DFT results

Compound, Symmetry, Case, Functional, Remark, Result, measured
cubic WC, -, -1% equibiaxial strain in (110), MACE-MPA-0 (machine-learned potential), without LO-TO splitting, highest Γ-point phonon frequency 76 cm^-1, -
Ti3W9Al4, C2, -, DFT (PBE), -, volume per atom 15.7 A^3/atom, -
ZrTiN2, "P-6m2, hexagonal", -, DFT-LDA, -, electronic density of states near the Fermi level (within about 0.2 eV) 0.265 states/eV per atom, -
TbFe4B, "P6/mmm, hexagonal", -, DFT (PBE), -, unit cell dimension a 5.065 Å; unit-cell parameter c 7.035 Å, -
MnRu3, "Pmmm, orthorhombic", -, MACE-MPA-0 (machine-learned potential), -, E_form 0.07 eV atom⁻¹, -
Ba2ZrPbO6, "I4/m, tetragonal", +1.6% equibiaxial strain in (001), MACE-MPA-0 (machine-learned potential), -, strain-induced change in total energy 5.478 meV per atom; average in-plane stress (σ_xx + σ_yy)/2 (tensile > 0) 3.400 GPa, -
rock-salt GeTe, -, -, DFT (PBEsol), -, volume per atom 25.6 A^3/atom, volume = 26.81 Å³/atom (diffraction)
Ti2W3, "Fmmm, orthorhombic", -, r2SCAN meta-GGA, -, volume per atom 16.0 A^3/atom, -
CdZnTe2, "P-4m2, tetragonal", -, bond-order (force field), -, volume per atom 30.6 A^3/atom, -
KCo2Mg9, P6/mmm, -, DFT-LDA, -, volume per atom 23.0 A^3/atom, -
rhombohedral Cr2Se3, R-3, "+2.4% biaxial strain in the (0001) plane, other dimensions held", WC, -, largest atomic spin magnetic moment 3.356 Bohr magnetons, "unstrained Cr2Se3 (R-3): ordered moment = 2.6 μB (for Cr, 6.5 K, quoted from the magnetic structure study of Adachi et al.)"
InAlSb2, "P-4m2, tetragonal", "-2.25% (001) biaxial strain, out-of-plane dimension fixed", DFT (PBE), -, strain-induced change in total energy 10.62 meV per atom; average in-plane stress (σ_xx + σ_yy)/2 (tensile > 0) -2.415 GPa, -
Zr2Ag, I4/mmm, at 1.5 GPa, DFT (PBEsol), -, in-plane ρ_0 × λ (⊥ c) 13.97 10⁻¹⁶ Ω m²; ρλ figure of merit for c-axis transport 12.19 10⁻¹⁶ Ω m², -
LiCu4PAs2, "P4/mmm, tetragonal", at 16 gigapascals, DFT (PBE), -, electronic density of states near the Fermi level (within about 0.2 eV) 0.289 states/eV per atom, -
CoNi2Cu, "R3m, rhombohedral", -, PET-OMat-S (machine-learned potential), -, bulk modulus B_0 187 GPa, -
WSSe, -, "sheet, +2.4% equibiaxial in-plane strain", r2SCAN meta-GGA, without LO-TO splitting, highest Γ-point phonon frequency 408 cm^-1, -
TiBiFe2O6, "R3, rhombohedral", "+4.5% (0001) biaxial strain, out-of-plane dimension fixed", SevenNet-l3i5 (machine-learned potential), -, strain-induced change in total energy 51.51 meV per atom; average in-plane stress (σ_xx + σ_yy)/2 (tensile > 0) 13.92 GPa, -
BaSrF2Cl2, "Imma, orthorhombic", -, PBE+D3(BJ), -, effective mass of electrons 0.56 m₀, -
HgZn5Te6, "Pm, monoclinic", -, DFT (PBEsol), -, effective mass of electrons 0.06 m₀, -
α-MnS, "Fm-3m, cubic", -, rev-vdW-DF2, not the ground state, magnetic moment 2.14 μ_B/atom, -
Hf2N2O, "P2, monoclinic", -, MS2, doubtful: it includes the strain energy of another functional's geometry, energy relative to the P2/c ordering 2.483 meV per atom, -
Bi3AsSe3Te3, -, sheet, HSE06 hybrid DFT, -, calculated bandgap 1.13 eV, -
WMoC, I-4m2, -, PET-OMat-S (machine-learned potential), -, volume per atom 12.6 A^3/atom, -
Ba2HfReO6, "P4/mmm, tetragonal", -, SevenNet-l3i5 (machine-learned potential), -, volume per atom 14.2 A^3/atom, -